First-principles data

zinc-blende InP (space group F-43m)
functional: DFT (PBE)
atomic volume: 26.4 A^3/atom
measured: volume 25.27 Å³/atom (diffraction)

graphite (C) (space group P6_3/mmc), (0001) plane strained biaxially by -1.2%
functional: rev-vdW-DF2
(0001) out-of-plane strain: -0.242 %